Calculated properties

Experimentally, Al0.5Ga1.5O3 (alloy, monoclinic beta, C2/m) has a band gap of 5.15 eV (film, XPS energy loss onset). We ran rVV10 on Ga$_{3}$AlO$_{6}$ (space group Cm, #8) (under 5 GPa) and found that its calculated E$_{g}$^dir is 2.568 eV.